r2SCAN+D4 run on α-bismuth(I) bromide finished: calculated density = 6.75 g/cm³, decomposition energy ΔEd (compound minus competing phases) = 16 meV/atom
G0W0 with spin-orbit coupling run on Si2N3H (Cmc21) finished: calculated bandgap = 7.45 eV
r2SCAN run on Cs2SnSb2 (Ibam) finished: calculated density = 4.34 g/cm³, decomposition energy ΔEd (compound minus competing phases) = -16 meV/atom, energy of cohesion = 2.47 eV per atom
r2SCAN+rVV10 run on RhTe2 (C2/m) finished: average volume per atom = 23.7 A^3/atom [experiment: RhTe2 (Pa-3): volume 22.27 Å³/atom (diffraction)]